First-principles data

crystal & symmetry & case & theory & remark & result & experiment \\
\hline
HgGeSe2 & Pmn21 & +2.4% biaxial strain in the (001) plane & SCAN & doubtful: it relaxed to a cell whose proportions differ from the given one's by over 8% & volume 26 Å^3/atom & - \\
SnGeO4 & Cmmm & +3% biaxial strain in the (001) plane & DFT (PBEsol) & - & lattice parameter along the a axis 6.650 Å; lattice parameter b 6.757 Å; c 2.997 Å; mass density 6.296 g/cm^3; ⟨d$_{NN}$⟩ 1.959 Å; min. Sn–1NN distance 2.030 Å & - \\
tetragonal NbW$_{3}$ & P4/mmm, tetragonal & - & DFT (LDA) & - & N(E) within ~0.2 eV of E$_{F}$ 0.376 states/eV per atom; average electron speed at the Fermi level 8.288 10⁵ m/s & - \\
cubic double perovskite Sr$_{2}$NiWO$_{6}$ & - & - & DFT (PBEsol) & - & lattice parameter along the a axis 7.840 Å; mass density 7.082 g/cm^3; ⟨d$_{NN}$⟩ 2.095 Å; min. Sr–1NN distance 2.772 Å; distance from Sr to its farthest first-shell neighbor 2.772 Å & Sr2NiWO6 (tetragonal double perovskite, I4/m): density = 6.97 g/cm³ (powder, nanostructure, 292 K, X-ray density, nanocrystalline, 49 nm crystallites, XRD Rietveld refinement) \\
rhombohedral NaH$_{6}$SeO$_{6}$F & R3, rhombohedral & - & DFT (r2SCAN) & - & calculated band gap 3.7 eV & - \\
YPtBi & F-43m & -4.5% biaxial strain in the (111) plane & DFT (PBEsol) & - & volume 23 Å^3/atom & - \\
Si2GeSn & P3m1 & -4.5% biaxial strain in the (0001) plane & DFT (r2SCAN) & - & N(E) within ~0.2 eV of E$_{F}$ 0.266 states/eV per atom; strain energy per atom 40.40 meV/atom; average in-plane stress (tensile positive) -6.425 GPa & - \\
monoclinic Hf$_{3}$ZrSe$_{3}$STe$_{4}$ & Cm, monoclinic & uniaxially strained by +1.6% along [010] & PBE+D3(BJ) & - & lattice parameter along the a axis 26.30 Å; lattice parameter b 3.838 Å; c 6.532 Å; mass density 7.309 g/cm^3; ⟨d$_{NN}$⟩ 2.702 Å; min. S–1NN distance 2.515 Å & - \\
MgCd2 & C2/m & +2% biaxial strain in the (001) plane & DFT (PBEsol) & - & lattice parameter along the a axis 11.60 Å; lattice parameter b 3.180 Å; c 7.152 Å; mass density 6.556 g/cm^3; ⟨d$_{NN}$⟩ 3.032 Å; min. Cd–1NN distance 3.021 Å & - \\
orthorhombic Si$_{3}$GeSn$_{2}$ & Imm2, orthorhombic & (001)-plane biaxial strain: +2% & GFN1-xTB (tight binding) & - & strain energy per atom 5.231 meV/atom; average in-plane stress (tensile positive) 1.683 GPa & - \\
CuCr2Mn2O8 & Cmce & - & DFT (r2SCAN) & - & maximum local spin moment 3.980 μB & - \\
tetragonal As$_{2}$Pd & I4/mmm, tetragonal & - & DFT (LDA) & - & N(E) within ~0.2 eV of E$_{F}$ 0.411 states/eV per atom; average electron speed at the Fermi level 7.894 10⁵ m/s & - \\
rock-salt PbSe & Fm-3m, cubic & - & DFT (PBEsol) & - & volume 28 Å^3/atom & volume = 28.67 Å³/atom (298 K, diffraction) \\
hexagonal TiReSe$_{4}$ & P-6m2, hexagonal & - & DFT (PBE) & - & magnetic moment per atom 0.0 μB/atom & - \\
HfWO4 & P4/mmm & - & PET-OMat-S (machine-learned potential) & - & lowest ω$_{opt}$(Γ) (< 0 if imaginary) 123.4 1/cm & - \\
tetragonal BaMnSb$_{2}$ & I4/mmm, tetragonal & at p = 2 GPa & DFT (r2SCAN) & - & lattice parameter along the a axis 4.418 Å; c 24.27 Å; mass density 6.110 g/cm^3; ⟨d$_{NN}$⟩ 3.034 Å; min. Mn–1NN distance 2.743 Å; distance from Mn to its farthest first-shell neighbor 2.743 Å & BaMnSb2 (I4/mmm) at ambient pressure: a = 4.53, c = 24.34 Å (diffraction) \\
monoclinic Sb$_{4}$SeTe$_{5}$ & C2/m, monoclinic & uniaxially strained by -1.5% along [100] & DFT (LDA) & - & distance from Te to its farthest first-shell neighbor 3.093 Å; mean transverse strain ε$_{trans}$ 0.437 % & - \\
trigonal Te$_{2}$MoO$_{9}$ & P-3m1, trigonal & at p = 9 GPa & HSE06@PBE & - & calculated band gap 2.6 eV & - \\
Ca2Fe2OS2F2 & I4/mmm & on the lattice of Sr2Fe2OS2F2 & vdW-DF-C09 & - & magnetic moment per atom 0.8 μB/atom & - \\
CaZnCl$_{4}$ & - & freestanding sheet & PBE+D3(BJ) & - & EA 3.7 eV & - \\
orthorhombic AgCu$_{5}$Sn$_{2}$ & Pmm2, orthorhombic & (001) biaxial strain, ε$_{∥}$ = +1.6%, ε$_{⊥}$ = 0 & DFT (r2SCAN) & - & ⟨d$_{NN}$⟩ 2.662 Å & - \\
Mn2PI & Cm & - & DFT (PBE) & - & maximum local spin moment 3.732 μB & - \\
tetragonal Li$_{2}$MnFeO$_{4}$ & I-4m2, tetragonal & +2% axial strain along [110] at fixed cross-section & PET-OMat-S (machine-learned potential) & - & strain energy per atom 2.953 meV/atom; stress along the uniaxial loading direction (positive for tension) 4.958 GPa & - \\
Mo$_{2}$S$_{3}$Se & - & freestanding sheet & MS2 & doubtful & EA 4.0 eV & - \\
monoclinic GeSi$_{2}$ & C2/m, monoclinic & (001)-plane biaxial strain: -3% & DFT (PBEsol) & doubtful & strain energy per atom 25.96 meV/atom & - \\
rhombohedral PbBi$_{2}$SnO$_{6}$ & R3, rhombohedral & (10-10)-plane biaxial strain: -1% & DFT (LDA) & - & c 14.52 Å; mass density 9.317 g/cm^3; ⟨d$_{NN}$⟩ 2.159 Å; min. Sn–1NN distance 2.060 Å; distance from Sn to its farthest first-shell neighbor 2.130 Å; out-of-plane strain normal to (10-10) 1.248 % & - \\
rhombohedral NiRu & R-3m, rhombohedral & - & DFT (PBE) & - & mass density 10.61 g/cm^3; ⟨d$_{NN}$⟩ 2.591 Å; lattice parameter along the a axis 2.620 Å; c 12.62 Å; average nearest-neighbor distance at the 12-coordinate Ru site 2.605 Å & - \\
rock-salt HfN & - & - & DFT (PBEsol) & - & bulk modulus 286 GPa & bulk modulus = 306 GPa (rock salt, from single-crystal elastic constants) \\
hexagonal NbMoNi$_{6}$ & P-6m2, hexagonal & at p = 2.5 GPa & PBEsol+SOC & - & N(E) within ~0.2 eV of E$_{F}$ 0.684 states/eV per atom & - \\
PbCl2 & - & sheet & DFT (PBE) & - & EA 4.3 eV & - \\
tetragonal GaAl$_{2}$ & I4/mmm, tetragonal & at p = 5 GPa & DFT (PBEsol) & - & volume 16 Å^3/atom & - \\
monoclinic Zr$_{6}$CAs$_{5}$ & C2/m, monoclinic & - & DFT (PBEsol) & - & mass density 6.929 g/cm^3; ⟨d$_{NN}$⟩ 2.484 Å; lattice parameter along the a axis 6.522 Å; lattice parameter b 11.22 Å; c 6.481 Å; conventional unit-cell parameter β 109.3 degrees & - \\